r2SCAN+rVV10 run on BaCoPuSe3 in Cmcm finished: mean Bader charge (Ba) = 1.45 e, mean Bader charge (Co) = 0.45 e, mean Bader charge (Pu) = 1.64 e, mean Bader charge (Se) = -1.18 e
DFT-r2SCAN run on TiPt2 in Immm finished: elastic constant (C11) = 321 GPa, elastic constant (C12) = 214 GPa, elastic constant (C13) = 140 GPa, elastic constant (C22) = 320 GPa, elastic constant (C23) = 222 GPa, elastic constant (C33) = 332 GPa
DFT-r2SCAN run on Cr2As3 in No. 12 finished: formation energy = -0.2 eV/atom
r2SCAN+rVV10 shifted to the HSE06 gap run on K2Ag2ZrSe4 in No. 21 finished: refractive index at 589 nm (along a) = 2.52, refractive index at 589 nm (along b) = 2.54, refractive index at 589 nm (along c) = 2.50
DFT-r2SCAN run on LaYPtAg in No. 216 (remark: metallic, and in good metals electrons carry most of the heat) finished: bulk over shear modulus = 5.17, longitudinal sound speed = 3.36 km/s, transverse sound speed = 1.32 km/s, mean sound speed = 1.49 km/s, Debye temperature = 154 K, minimum lattice thermal conductivity = 0.40 W/(m K)
r2SCAN+rVV10 run on CmTeI in No. 59 finished: net moment = 0.00 μB per formula unit
DFT-HSE06 run on LiTlPuBr6 in P-31c finished: calculated least direct gap = 1.57 eV
DFT-r2SCAN run on Zr6Mn7 in No. 12 finished: formation energy = -0.1 eV/atom
r2SCAN+rVV10 shifted to the HSE06 gap run on C13H9AgN4O3 in Cc finished: refractive index at long wavelengths = 1.94, electronic permittivity = 3.77, refractive index at 589 nm = 2.05, birefringence at long wavelengths = 0.553, birefringence at 589 nm = 0.675, onset of direct absorption at 1 per μm = 2.74 eV
r2SCAN+U run on CrTaO4 in No. 65 finished: bulk modulus = 237 GPa [lab value: CrTaO4 (alloy, P42/mnm): bulk modulus 181 GPa]
r2SCAN+rVV10 run on C18H14O in No. 2 finished: mean Bader charge (C) = 0.02 e, mean Bader charge (H) = 0.05 e, mean Bader charge (O) = -1.17 e
r2SCAN+rVV10 run on C12H11Fe2NO8S2 in No. 2, 57Fe Mössbauer spectrum finished: mean isomer shift against α-iron = -0.20 mm/s